Simulation summary

We ran r²SCAN+U on Ac4FeAl3O12 (Im-3m) and found that its bulk modulus is 198 GPa.
We ran the study of a defect in DD-RSH-CAM (with r²SCAN+rVV10's lattice and size correction) on a hydrogen interstitial defect in Ca3Cd2O5 (Immm) and found that its H⁺ interstitial formation energy for EF at the top of the valence band (DD-RSH-CAM, chemical potential set by H2 gas) is -1.78 eV.
When La16In14SnRuO48 (P-1) is calculated with r²SCANh, the calculated band gap including spin-orbit coupling is 1.90 eV and the signed distance to the hull of all other phases (positive above) is 16 meV per atom.
When SrLa3Al4O12 (P4/mmm) is calculated with r2SCAN, the enthalpy of formation is -3.4 eV/atom.
When NiTi11O24 (C222) is calculated with r²SCAN+U, the average volume per atom is 11 Å³/atom.
When Ba2Cu3Si (P6/mmm) is calculated with r2SCAN, the bulk modulus is 47 GPa.
When NaLi2Mg6Ga3Te12 (P1) is calculated with r²SCAN+rVV10, the bulk modulus is 22 GPa.
When Y2Co3Ni (R-3m) is calculated with r2SCAN, the highest magnetic moment on any atom is 1.57 μ_B, the magnetisation μ0M is 0.39 T, the magnitude of the spin polarisation of the Fermi-level density of states is 26 % and the lowest energy among non-FM spin configurations, referenced to FM is 5 meV per magnetic atom.
We ran r2SCAN on RaWS4 (I41/acd) and found that its average volume per atom is 34 Å³/atom.
We ran rev-vdW-DF2 on CuZnGa2Al(NH3)Se5S (Pmn21) and found that its magnetic moment is 0.0 μ_B/atom.
We ran r2SCAN on a neutral oxygen monovacancy in In2VO4(AsO4) (Pmc21) and found that its change in net magnetic moment per vacancy is 0.00 μ_B.
When Cr5B6 (Cmmm) is calculated with r2SCAN, the calculated density is 6.04 g/cm^3, the signed distance to the hull of all other phases (positive above) is 13 meV per atom, the cohesive energy (E_coh) is 5.35 eV/atom and the DOS at the Fermi level is 0.48 per eV per atom.
When γ′-Ni3Al (Pm-3m) is calculated with r2SCAN, the bulk modulus is 203 GPa. Measurements on it find a bulk modulus of 173.9 GPa (single crystal).
When Ca7MgCd2O10 (Cm) is calculated with r2SCAN, the magnetic moment is 0.0 μ_B/atom.
When KNb12C8Se8 (P63/mmc) is calculated with r2SCAN, the enthalpy of formation is -0.8 eV/atom.
We ran r²SCAN+rVV10 on LiCaYMg3N4 (Pc) and found that its average volume per atom is 12 Å³/atom.
We ran r2SCAN on In2SiF6 (C2/m) and found that its rigidity modulus is 4 GPa and its Young modulus is 11 GPa.
When the (011) surface of Mn2C (Pnnm) is calculated with r2SCAN, the E_vac − EF is 3.5 eV.
When Mo2ReSi (P42/mmc) is calculated with vdW-DF-cx, the average volume per atom is 14 Å³/atom.
We ran r²SCAN+D4 on As2Te2Se (R-3m) and found that its magnetic moment is 0.0 μ_B/atom.
We ran r²SCAN+rVV10 on CuTe2 (P-3m1) and found that its calculated density is 7.59 g/cm^3, its signed distance to the hull of all other phases (positive above) is 31 meV per atom, its cohesive energy (E_coh) is 3.06 eV/atom and its DOS at the Fermi level is 0.50 per eV per atom.
When Ba13Hg2Te13 (I4/mmm) is calculated with r2SCAN, the enthalpy of formation is -1.9 eV/atom.
We ran r2SCAN on K2Li4Au3 (I4/mmm) and found that its magnetic moment is 0.0 μ_B/atom.
We ran r²SCAN+rVV10 on YBi2O6 (I4/mmm) and found that its rigidity modulus is 40 GPa and its Young modulus is 110 GPa.